Computed values

With TPSS, we obtain for ordered AlP0.6Sb0.4 (R3m, #160) (in the Al5P3As2 lattice) (remark: doubtful: the gap is so narrow that the bands may be crossed or inverted) a calculated lowest direct bandgap of 0.956 eV.

With DFT (PBEsol), we obtain for GaAl3O6 (R3) (-1.5% biaxial strain in the (0001) plane) a calculated lowest direct bandgap of 5.440 eV. Experimentally, GaAl3O6 (alloy, R-3c) has a band gap of 7.88 eV (film, XPS energy-loss onset).

Calculations on Al2 Ga1 N3 (P63mc, #186) with revPBE+D3(BJ) yield a calculated lowest direct bandgap of 3.055 eV. As measured, Al2 Ga1 N3 (alloy, P63mc) has a band gap of 4.87 eV (film, optical transmittance and reflectance).

With DFT (PBE), we obtain for ScGe2TaO6 (Fm-3m) a calculated lowest direct bandgap of 1.610 eV.

With HSE06 hybrid DFT, we obtain for AgNaO (P4/nmm) a calculated lowest direct bandgap of 0.568 eV.

With GW (G₀W₀@PBE), we obtain for ordered Cd0.5Zn0.5S (P-4m2, #115) a calculated lowest direct bandgap of 2.198 eV.

Calculations on monoclinic HfO2 (P21/c, #14) (+2% (001) biaxial strain) with HSE06@PBE yield a calculated lowest direct bandgap of 5.839 eV. In experiments on unstrained HfO2 (monoclinic, P21/c), the smallest direct gap is 5.61 eV (powder, 300 K, diffuse reflectance).

Calculations on F2 Pb1 (P212121, #19) ([100]–[010] shear strain: +6.75%) with DFT (PBE) yield a calculated lowest direct bandgap of 4.257 eV. In experiments on unstrained F2 Pb1 (cubic, Fm-3m), the band gap is 5.0 eV.

Calculations on Al1 Ga1 In1 N3 (P3m1, #156) (+0.75% (0001) biaxial strain) with GLLB-SC yield a calculated lowest direct bandgap of 1.707 eV.

Calculations on In3GaTe4 (P3m1) with PBE0 yield a calculated lowest direct bandgap of 1.458 eV.

With HSEsol, we obtain for RuO2 (Fm-3m) a calculated lowest direct bandgap of 2.996 eV.

Calculations on ordered Sn0.5Ge0.5Se (Pmn21, #31) with GW (G₀W₀@PBEsol) yield a calculated lowest direct bandgap of 1.176 eV.

Calculations on Ge5 Si9 (C2, #5) (under biaxial strain of +1.6% in the (001) plane, other dimensions fixed) with PW91 yield a calculated lowest direct bandgap of 0.894 eV.

With HSE06 hybrid DFT, we obtain for half-Heusler TiNiGe (F-43m, #216) a calculated lowest direct bandgap of 1.852 eV.

With revTPSS, we obtain for ordered Sn0.5Ge0.5S0.5Te0.5 (R3m, #160) a calculated lowest direct bandgap of 0.254 eV.

Calculations on vacancy-ordered double perovskite Cs2PtI6 (-1.2% (001) biaxial strain) with HSE06@PBE yield a calculated lowest direct bandgap of 1.207 eV. As measured, unstrained Cs2PtI6 (Fm-3m) has an optical gap of 1.3 eV (powder, UV-vis-NIR with integrating sphere).

Calculations on ScLuAl2O6 (P21/c) (at 9 GPa) with HSE06 hybrid DFT yield a calculated lowest direct bandgap of 5.000 eV.

Calculations on ordered InCl0.75Br0.25 (P4/mmm, #123) (under 4.5 GPa pressure) with optB88-vdW yield a calculated lowest direct bandgap of 0.821 eV.

Calculations on rock-salt BaSe (uniaxially strained by +1.2% along [111]) with DFT (PBEsol) yield a calculated lowest direct bandgap of 2.021 eV. When unstrained BaSe (NaCl type, Fm-3m) is measured, the smallest direct gap is 3.66 eV (single crystal, 2 K, direct gap at X point).

Calculations on ordered LiTa0.5Nb0.5O3 (R3, #146) (+2% (0001) biaxial strain) with BLYP yield a calculated lowest direct bandgap of 3.548 eV.

With HSE03, we obtain for rock-salt PbSe a calculated lowest direct bandgap of 0.701 eV. In the lab, it shows a smallest direct gap of 0.29 eV (rocksalt, 300 K).

With HSE06+SOC, we obtain for ordered Mg0.5Zn0.5Se (P3m1, #156) (uniaxially strained by +0.5% along [1-100]) a calculated lowest direct bandgap of 2.476 eV.

Calculations on Hf1 S1 Se1 (P3m1, #156) (-3.6% (0001) biaxial strain) with rev-vdW-DF2 (remark: doubtful: the gap is so narrow that the bands may be crossed or inverted) yield a calculated lowest direct bandgap of 1.189 eV.

Calculations on PbZrO3 (P4mm) (+1% biaxial strain in the (001) plane) with HSE06@PBE yield a calculated lowest direct bandgap of 3.590 eV.

Calculations on Sc3In2N5 (R-3m) (+1.6% biaxial strain in the (0001) plane) with DFT (PBE) yield a calculated lowest direct bandgap of 1.348 eV.

Calculations on Cs4H4Se3SO16 (P1) (+6.75% shear strain between [100] and [010]) with HSE06@PBE yield a calculated lowest direct bandgap of 5.760 eV.

With r2SCAN+rVV10, we obtain for ordered GeSe0.75Te0.25 (Pm, #6) (under biaxial strain of -3.6% in the (001) plane, other dimensions fixed) (remark: doubtful: the gap is so narrow that the bands may be crossed or inverted) a calculated lowest direct bandgap of 0.801 eV.

Calculations on C2 Mg2 O3 Te3 (C2, #5) with r2SCAN meta-GGA yield a calculated lowest direct bandgap of 1.498 eV.

Calculations on Cd1 Hg1 Se4 Sn1 (I-4, #82) with PBE0 yield a calculated lowest direct bandgap of 1.793 eV.

Calculations on ordered In0.2Al0.8Sb (R3m, #160) with vdW-DF2 (remark: doubtful: the result may owe much to the strain of another method's geometry) yield a calculated lowest direct bandgap of 0.750 eV.

With HSE06@PBE, we obtain for InGa2Al3P6 (Pm) (+0.5% biaxial strain in the (010) plane) a calculated lowest direct bandgap of 2.178 eV.

With DFT (PBE), we obtain for Ni1 O2 (Fd-3m, #227) a calculated lowest direct bandgap of 1.162 eV.